First-principles data

Formula  Symmetry  Case  Theory  Remark  Result  measured
aluminum arsenide  -  -  GFN1-xTB (tight binding)  -  volume 21.7 Å³ per atom  volume 22.67 Å³/atom (diffraction)
intermetallic Fe2Co3Pd3  Pmmm, no. 47  -  MACE-MPA-0 (machine-learned potential)  -  bulk modulus 172 GPa  -
intermetallic Ag2InSn  P-6m2, no. 187  +1.5% uniaxial deformation along [0001], cell otherwise fixed  DFT (PBEsol)  doubtful  mean Fermi velocity 9.368 10⁵ m/s  -
ScBiO3  R3c  -  DFT (r2SCAN)  -  energy of formation -2.58 eV per atom  -
strontium calcium zirconium oxide SrCaZr2O6  P4/mmm, no. 123  -  DFT (PBEsol)  -  lowest optical phonon at the zone centre (negative if imaginary) -157.9 cm⁻¹  -
lutetium scandium tantalum oxide LuScTa2O8  C2, no. 5  biaxially strained by -2% in the (001) plane  DFT (PBE)  doubtful  mean electron mass 1.44 electron masses  -
Ti2NiCN2  P3m1, no. 156  -  DFT (PBE)  -  volume 10.4 Å³ per atom  -
tungsten molybdenum oxide WMoO6  P21, no. 4  biaxially strained by -3% in the (001) plane  DFT (r2SCAN)  -  longest distance from W to its first shell of neighbours 2.193 Å  -